DFT results

Q: What does PBEsol give for Cl1 O3 Rb1 U1 [P2_1/m, No. 11] (+3% uniaxial strain along [100], other dimensions held) (remark: without LO-TO splitting)?
A: The highest zone-center phonon is 815 cm⁻¹.

Task: estimate the GFN1-xTB (tight binding) result for Al5 As2 P2 Sb1 [R3m, No. 160] (remark: without LO-TO splitting).
Answer: highest zone-center phonon 457 cm⁻¹

Q: What does PET-OMat-S (machine-learned potential) give for Co1 In8 Zr2 [P4/mmm, No. 123] (remark: without LO-TO splitting)?
A: The highest zone-center phonon is 198 cm⁻¹.

Task: estimate the PET-MAD-S 1.6 (machine-learned potential) result for Ge1 Si1 [P-6m2, No. 187] (remark: without LO-TO splitting).
Answer: highest zone-center phonon 467 cm⁻¹
When Si0.5Ge0.5 (diamond-type random alloy, Fd-3m) is measured, the highest zone-centre phonon is 490 cm⁻¹ (film, 300 K, Raman scattering).

Task: estimate the MACE-MPA-0 (machine-learned potential) result for Co2 Fe1 Pt3 [Cm, No. 8] (remark: doubtful; without LO-TO splitting).
Answer: highest zone-center phonon 245 cm⁻¹

Task: estimate the PBEsol result for Ca1 O1 Pd1 S2 [Cmcm, No. 63] (remark: without LO-TO splitting).
Answer: highest zone-center phonon 515 cm⁻¹

Q: What does PBEsol give for F6 Rb1 U1 [R-3, No. 148] (remark: without LO-TO splitting)?
A: The highest zone-center phonon is 594 cm⁻¹.

Q: What does EAM (force field) give for Al4 Co5 Ti3 [Pmm2, No. 25] (remark: doubtful: it relaxed to a cell whose proportions differ from the given one's by over 8%; without LO-TO splitting)?
A: The highest zone-center phonon is 327 cm⁻¹.